DFT results

DFT-r2SCAN run on Hf5ZrS8 in Cm finished: volume = 19.4 Å^3/atom
r2SCAN+rVV10 run on CdGe₃Se₄ in R3̄m, rhombohedral finished: volume = 24.8 Å^3/atom
r2SCAN+rVV10 run on In₃Se₄S in P3m1, trigonal finished: volume = 25.9 Å^3/atom
DFT-r2SCAN run on GaB₂₆As₂₇ in C2, monoclinic finished: volume = 14.0 Å^3/atom
DFT-r2SCAN run on ZnCuLiGeS₄ in I4̄, tetragonal finished: volume = 19.2 Å^3/atom
r2SCAN+rVV10 run on In₄Sr₂BaSe₅ in P3̄m1, trigonal finished: volume = 30.1 Å^3/atom
DFT-r2SCAN run on Sc4Hf3TaN8 in R-3m finished: volume = 11.3 Å^3/atom
DFT-HSE06 run on Ti₂Sc₂LiN₅ in P4₂/n, tetragonal finished: volume = 10.1 Å^3/atom
DFT-r2SCAN run on CuLaBaTe₃ in Pnma, orthorhombic finished: volume = 34.0 Å^3/atom; vs lab value: volume = 32.60 Å³/atom (diffraction)
DFT-r2SCAN run on AgF3 in C2/c finished: volume = 14.2 Å^3/atom
DFT-r2SCAN run on ZrTi35N42 in P1 finished: volume = 10.2 Å^3/atom
r2SCAN+U run on SnNiSi₂O₆ in C2/c, monoclinic finished: volume = 11.6 Å^3/atom
DFT-r2SCAN run on Al₂CuPd in Fm3̄m, cubic finished: volume = 13.6 Å^3/atom
r2SCAN+rVV10 run on Zn26SnTe27 in P3m1 finished: volume = 28.7 Å^3/atom
DFT-r2SCAN run on Sr₂LiTeF₃ in P4/nmm, tetragonal finished: volume = 19.5 Å^3/atom
DFT-HSE06 run on K₂Ge₂O₅ in P2₁/c, monoclinic finished: volume = 17.9 Å^3/atom